Computed values

monoclinic Cd4SiS6 in Cc, No. 9, shear strain of +1.8% between the [010] and [100] directions / PBE / average electron effective mass 0.19 m_0
cubic Sr2MgIrO6 in Fm-3m, No. 225, (001) biaxial strain, ε∥ = -3.6%, ε⊥ = 0 / PBE (remark: not the ground state) / average DOS within approximately ±0.2 eV of the Fermi level 0.542 states/eV per atom / spin polarization near the Fermi level 0.38 % / maximum spin magnetic moment on a single atom 0.511 μ_B / direction-averaged in-plane stress σip (positive for tension) -13.86 GPa
orthorhombic CoZn2Te3 in Imm2, No. 44 / PBE / formation energy -0.21 eV atom⁻¹
orthorhombic ordered Mg0.5Zn0.5O in Pmmn, No. 59, +2% isotropic strain within the (010) plane / PET-OMat-S (machine-learned potential) / strain energy per atom 5.273 meV per atom / direction-averaged in-plane stress σip (positive for tension) 4.056 GPa
orthorhombic K5PS4Cl2 in Amm2, No. 38, fixed Ag5PS4Cl2 cell / TPSS / computed minimum direct band gap 2.507 eV
ZnTe, +0.75% isotropic strain within the (001) plane / PBE / density ρ 5.388 g cm⁻³ / average nearest-neighbour interatomic distance 2.683 angstrom / minimum first-shell coordination distance d_min of Te 2.683 angstrom / maximum first-shell bond length around tellurium 2.683 angstrom / perpendicular strain ε⊥ along the (001) normal -0.798 % [experiment: unstrained ZnTe (zincblende, F-43m): density 5.72 g/cm³ (300 K)]
rhombohedral CuFeSn2O6 in R3, No. 146 / PBE / net magnetization 0.50 μB per atom
rhombohedral GeTiO3 in R-3, No. 148, -1% isotropic strain within the (0001) plane / rev-vdW-DF2 / lattice constant a 4.961 angstrom / c-axis lattice parameter 19.70 angstrom / density ρ 3.998 g cm⁻³ / average nearest-neighbour interatomic distance 1.919 angstrom / minimum first-shell coordination distance d_min of O 1.908 angstrom / maximum first-shell bond length around oxygen 2.014 angstrom
WMoTe4, sheet / HSE06 / computed minimum direct band gap 1.619 eV
hexagonal MgCd2S3 in P63mc, No. 186, -1% isotropic strain within the (10-10) plane / PBE / computed band gap Eg 1.60 eV
rhombohedral GaP in R-3m, No. 166 / PBEsol / lattice constant a 3.830 angstrom / c-axis lattice parameter 19.07 angstrom / density ρ 4.141 g cm⁻³ / average nearest-neighbour interatomic distance 2.287 angstrom / minimum first-shell coordination distance d_min of Ga 2.369 angstrom / maximum first-shell bond length around gallium 2.449 angstrom [experiment: GaP (F-43m): density 4.13 g/cm³ (theoretical density)]
HfZrSnO6 in P3m1 / PBEsol / computed minimum direct band gap 2.921 eV
cubic InTe in Fm-3m, No. 225, under 2 GPa pressure / PBEsol (remark: without LO-TO splitting) / maximum zone-center phonon frequency (no LO-TO splitting) 100 cm⁻¹
calcite-type VBO3 in R-3c / MACE-MPA-0 (machine-learned potential) (remark: without LO-TO splitting) / maximum zone-center phonon frequency (no LO-TO splitting) 1042 cm⁻¹
NiPt in R-3m / vdW-DF-C09 / net magnetization 0.46 μB per atom [experiment: NiPt (disordered, Fm-3m): saturation moment per atom 0.25 μB (disordered, vibrating sample magnetometer)]
monoclinic Bi3VTaO9 in P21, No. 4 / r2SCAN / maximum spin magnetic moment on a single atom 1.000 μ_B
tetragonal ordered Sn0.25Ge0.75 in P-4m2, No. 115 / r2SCAN+rVV10 / θD^el 311.6 K
CoPtSi4 in P4/mmm, on the lattice of CoNiSi4 / PBEsol / computed band gap Eg 0.00 eV
orthorhombic Fe3CoPdNi in Amm2, No. 38 / PBE / net magnetization 1.77 μB per atom
tetragonal Cr2MoO9 in P4/mmm, No. 123 / LDA / formation energy -1.78 eV atom⁻¹
HfZrSe3Te in P3m1, -0.5% biaxial strain in the (0001) plane / rev-vdW-DF2 / average DOS within approximately ±0.2 eV of the Fermi level 0.208 states/eV per atom
triclinic ordered Zr0.25Hf0.25Ti0.5O2 in P-1, No. 2, +2% isotropic strain within the (001) plane / CHGNet 0.3.0 (machine-learned potential) / volume 12.0 Å3/atom
tetragonal La2ZnTi3O10 in I-4m2, No. 119, under 12 GPa pressure / PBE / volume 11.6 Å3/atom
M'-YTaO4 in P2/c, -1% uniaxial strain along [001] / revPBE / computed minimum direct band gap 4.441 eV [experiment: unstrained YTaO4 (C2/c): optical gap 5.0 eV (single crystal, absorption edge from Tauc plots of polarized transmittance)]